First-principles data

formula	symmetry	experiment	method	volume [Å³/atom]
Ti$_{4}$InSb	No. 12	-	r²SCAN	18.4
Ca3Pd2As3	Cmcm	-	r²SCAN	21.8
C$_{8}$H$_{24}$N$_{4}$O$_{20}$P$_{4}$	No. 2	-	r2SCAN+rVV10	9.0
CoMn$_{2}$RuN$_{4}$	No. 1	-	r²SCAN	10.6
InSn$_{4}$	No. 71	-	r²SCAN	27.3
Ni5Pt7	Pmm2	-	r²SCAN	13.7
Sm$_{2}$EuBeO$_{5}$	No. 14	volume 12.15 Å³/atom (diffraction)	r²SCAN	12.2
Ca$_{5}$GeBi$_{2}$	No. 62	-	r2SCAN+rVV10	30.9